Crystal, Space group, System, Functional, Remark, Result, experimental value
CdCu2O4Pb, P4mm, -, LDA+U, -, net magnetic moment 0.0 μB per atom, -
GaN3ScY, Imm2, "under biaxial strain of +3% in the (001) plane, other dimensions fixed", PBEsol, -, mean distance to the nearest neighbour 2.229 Å; shortest distance from Y to its first shell of neighbours 2.331 Å; longest distance from Y to its first shell of neighbours 2.402 Å, -
B31 nickel monosilicide, -, uniaxially strained by -1% along [010], PBE, -, longest distance from Ni to its first shell of neighbours 2.701 Å; mean transverse strain 0.426 %, -
FePd, Pm-3m, -, LDA, -, net magnetic moment 1.7 μB per atom, "Fe0.5Pd0.5 (alloy, Fm-3m): saturation moment per atom = 1.586 μB"
MgO6Sn5, P4mm, "(001) biaxial strain, ε = -0.8%", SevenNet-0+D3(BJ) (machine-learned potential), -, "energy relative to the unstrained cell 1.064 meV/atom; mean in-plane stress, positive in tension -1.232 GPa", -
fcc elemental silver, -, -, LDA, -, "mean Fermi velocity 14.17 10⁵ m/s; Drude plasma energy (mean over directions) 9.223 eV; resistivity times mean free path, ρλ (mean over directions) 8.318 10⁻¹⁶ Ω m²", "plasma energy = 9.1 eV (300 K, infrared Drude fit)"
Bi2Se, P-3m1, -, GFN1-xTB (tight binding), doubtful: it relaxed to a cell whose proportions differ from the given one's by over 8%, volume 28 Å³ per atom, -
CoIr, R-3m, uniaxially strained by +1.2% along [0001], PBEsol, -, volume 13 Å³ per atom, -
KLaO6Sn2, P4/mmm, "uniaxial strain ∥ [001]: +2%, transverse dimensions constant", PBEsol, doubtful, hole mass (harmonic mean over directions) 2.082 m_e; energy relative to the unstrained cell 4.666 meV/atom, -
ordered Sn0.25Si0.25Ge0.5, P63mc, "(0001) biaxial strain, ε = -1.6%", MACE-MPA-0 (machine-learned potential), -, "energy relative to the unstrained cell 5.225 meV/atom; mean in-plane stress, positive in tension -2.093 GPa", -
ordered Hg0.5Zn0.5S0.75Se0.25, P3m1, -, MACE-MPA-0 (machine-learned potential), -, elastic constant C44 17.01 GPa; Poisson's ratio (Hill average) 0.334; longitudinal speed of sound in a polycrystal 3.654 km/s; transverse speed of sound in a polycrystal 1.823 km/s; elastic Debye temperature 209.8 K, -
PS2ScTe2, C2, -, PET-OMAD-S+D3(BJ) (machine-learned potential), without LO-TO splitting, highest zone-center phonon frequency 507 cm⁻¹, -
ordered Si0.5Sn0.5, Pmma, "under biaxial strain of +1.5% in the (001) plane, other dimensions fixed", PBE, -, "energy relative to the unstrained cell 4.660 meV/atom; mean in-plane stress, positive in tension 1.745 GPa", -
AlAsBiIn, Pmm2, -, PBE, -, formation energy -0.1 eV per atom, -
AlAsB3N3, P3m1, -, LDA, -, density of states within about 0.2 eV of the Fermi level 0.226 states/eV per atom, -
Co2HgTi, Fm-3m, -, PBE, -, density 10.93 g/cm³; mean distance to the nearest neighbour 2.624 Å; lattice constant a 6.060 Å; mean distance from the Hg site to its 8 nearest neighbours 2.624 Å, -
Ni3Pb2Zn3, Pmm2, in the Ni3Zn3Sn2 lattice, PBE, -, calculated band gap 0.0 eV, -
S2SeZn3, Imm2, -, PBEsol, -, formation energy -0.8 eV per atom, -
Ag2LaMn, P4/mmm, -, LDA, -, density of states within about 0.2 eV of the Fermi level 0.760 states/eV per atom; mean Fermi velocity 3.983 10⁵ m/s; spin polarisation near the Fermi level -21.73 %; largest spin moment on one atom 3.824 μB, -
molybdenum disulphide, -, "2D sheet, +1.5% in-plane uniaxial strain perpendicular to the shortest lattice vector, other dimensions fixed", non-SCC DFTB+LJ (tight binding), without LO-TO splitting, highest zone-center phonon frequency 720 cm⁻¹, -
CuRh, P-6m2, -, PBEsol, doubtful: it includes the strain energy of another functional's geometry, formation energy 0.1 eV per atom, -
AsTe, Fm-3m, "(001) biaxial strain, ε = +1%", rev-vdW-DF2, -, lowest optical phonon at the zone centre (negative if imaginary) 124.8 cm⁻¹, -
CaFCl, P63/mmc, "+2% biaxial strain in the (11-20) plane, other dimensions held", PET-OMAD-S (machine-learned potential), -, "energy relative to the unstrained cell 5.169 meV/atom; mean in-plane stress, positive in tension 2.236 GPa", -
C3Ge2Pb, P3m1, uniaxially strained by -2.25% along [0001], PBEsol, -, calculated band gap 0.0 eV, -
L12 Pt3Ag, Pm-3m, "+1.5% biaxial strain in the (110) plane, other dimensions held", PET-OMat-S (machine-learned potential), -, "energy relative to the unstrained cell 9.399 meV/atom; mean in-plane stress, positive in tension 6.033 GPa", -
Ge5S2Se3, Immm, at 0.5 GPa, PBEsol, -, lattice constant a 3.856 Å; lattice constant b 5.463 Å; lattice constant c 19.29 Å; density 5.429 g/cm³; mean distance to the nearest neighbour 2.705 Å, -
C5HfTi3W, R3m, "(0001) biaxial strain, ε = -1.5%", PBE, -, calculated band gap 0.0 eV, -
ordered In0.75Ga0.25Te0.5Se0.5, P3m1, -, rev-vdW-DF2, -, volume 32 Å³ per atom, -
Mg2CdSe2S, Cmc21, -, optB88-vdW, doubtful: it includes the strain energy of another functional's geometry, formation energy -1.2 eV per atom, -
ordered Ba0.5Sr0.5ZrO3, P4/mmm, -, optB88-vdW, doubtful: it includes the strain energy of another functional's geometry, energy relative to the Pmm2 structure -0.02 meV/atom, -
Zn8S7Se, P3m1, +2% uniaxial strain along [0001], Stillinger-Weber (force field), -, volume 20 Å³ per atom, -
Cr3NPt, Pm-3m, non-spin-polarized, WC, doubtful: it includes the strain energy of another functional's geometry, energy relative to the ferromagnetic start -1.27 meV per Cr atom, -